Al2PSb [P-4m2], on the lattice of Al2AsSb by DFT-PBEsol -> bulk modulus B$_{0}$ 52 GPa
t-HfO$_{2}$, P = 2.5 GPa by GW (G0W0 from PBE) -> theoretical bandgap energy 6.30 eV [experiment: HfO2 (amorphous) at ambient pressure: band gap = 5.7 eV (electron energy loss spectroscopy)]
Ge3C [R3m], at 4 GPa by GFN1-xTB (tight binding) -> cell volume per atom 17.9 A^3/atom
CoGa3 [P42/mnm] by DFT-PBEsol -> cell volume per atom 15.3 A^3/atom [experiment: volume = 15.33 Å³/atom (diffraction)]
Rb$_{2}$HgF$_{4}$ [No. 139] by AM05 -> effective mass of electrons 0.62 m_0
Nb$_{2}$O$_{5}$ [No. 25] by HSE06@PBE -> theoretical bandgap energy 3.32 eV [experiment: Nb2O5 (phase not stated): band gap = 3.4 eV (n-type)]
ordered Ta$_{0.5}$Nb$_{0.5}$C [No. 187] by LAK -> cell volume per atom 13.5 A^3/atom
ordered In$_{0.5}$Ga$_{0.5}$N [No. 156] by DFT (LDA) -> reciprocal of the direction-averaged inverse hole effective mass 0.195 m_0
ordered NiGe$_{0.5}$Si$_{0.5}$ [No. 11] by DFT-PBEsol -> E$_{f}$ -0.48 eV/atom
Co$_{3}$Ag [No. 47] by MACE-MPA-0 (machine-learned potential) -> cell volume per atom 12.9 A^3/atom
In$_{4}$GaAlAs$_{6}$ [No. 156] by PET-OMAD-S (machine-learned potential) -> E$_{f}$ -0.23 eV/atom
WMoSe$_{2}$Te$_{2}$ [No. 44], +2% axial strain in the [001] direction by PBE+D3(BJ) -> cell volume per atom 22.4 A^3/atom